{"formula": "zincblende gallium arsenide", "case": "-1.5% isotropic strain within the (001) plane", "xc": "MS2", "volume [Å³/atom]": 22.2, "measured": "unstrained GaAs (F-43m): volume = 22.59 Å³/atom (diffraction)"}
{"formula": "Al₄As₃N", "sg": "P4̄3m", "xc": "PBEsol", "density [g/cm³]": 3.800, "mean distance to the nearest neighbour [Å]": 2.162, "lattice constant a [Å]": 5.331, "mean distance from As to its 4 nearest neighbours [Å]": 2.427, "mean distance from N to its 4 nearest neighbours [Å]": 2.004}
{"formula": "wurtzite ZnS", "sg": "P63mc", "case": "-3% biaxial strain in the (0001) plane, other dimensions held", "xc": "PBEsol+D3", "hole mass (harmonic mean over directions) [m_e]": 0.441, "energy relative to the unstrained cell [meV/atom]": 24.32, "mean in-plane stress, positive in tension [GPa]": -6.921, "measured": "unstrained ZnS (P63mc): hole mass = 1.4 m_e (along c, top)"}
{"formula": "IrCuAl₂", "sg": "P4/mmm", "xc": "optB88-vdW", "calculated band gap [eV]": 0.00}
{"formula": "ZrGeC₂", "sg": "P3m1", "xc": "PBEsol", "volume [Å³/atom]": 14.1}
{"formula": "ordered In₀.₅Ga₀.₅N", "sg": "R3̄m", "xc": "PBEsol", "elastic constant C33 [GPa]": 413.6, "elastic constant C44 [GPa]": 108.3, "Poisson's ratio (Hill average)": 0.300, "longitudinal speed of sound in a polycrystal [km/s]": 6.328, "transverse speed of sound in a polycrystal [km/s]": 3.381, "elastic Debye temperature [K]": 505.7}
{"formula": "Ba2InNbO6", "sg": "Fm-3m", "xc": "SevenNet-l3i5 (machine-learned potential)", "volume [Å³/atom]": 14.9}
{"formula": "InAlNSb", "sg": "R3m", "xc": "PBEsol", "volume [Å³/atom]": 21.3}
{"formula": "B1 sodium fluoride", "case": "under 1.5 GPa pressure", "xc": "PBEsol", "Poisson's ratio (Hill average)": 0.248, "longitudinal speed of sound in a polycrystal [km/s]": 5.942, "transverse speed of sound in a polycrystal [km/s]": 3.439, "elastic Debye temperature [K]": 495.7, "measured": "NaF (NaCl structure, Fm-3m) at ambient pressure: transverse speed of sound = 3.323 km/s (polycrystal, derived from elastic constants and density, VRH average), Debye temperature = 492 K (298 K, from elastic constants); NaF (cubic, Fm-3m) at ambient pressure: Poisson's ratio = 0.24 (polycrystal, 293 K), longitudinal speed of sound = 5.66 km/s (single crystal, 298 K)"}
{"formula": "fluorite cadmium fluoride", "sg": "Fm3̄m", "case": "-2% strain applied along the [001] axis", "xc": "HSE06@PBE", "calculated band gap [eV]": 5.15, "measured": "unstrained CdF2 (Fm-3m): optical gap = 8.0 eV (reflection spectroscopy)"}
{"formula": "ordered CuI₀.₂₅Br₀.₇₅", "sg": "P4̄3m", "xc": "PBEsol", "longitudinal speed of sound in a polycrystal [km/s]": 3.557, "transverse speed of sound in a polycrystal [km/s]": 1.568, "elastic Debye temperature [K]": 185.5}
{"formula": "Cu3Au-type PtCu₃", "xc": "r²SCAN", "remark": "without LO-TO splitting", "top optical phonon [cm-1]": 233}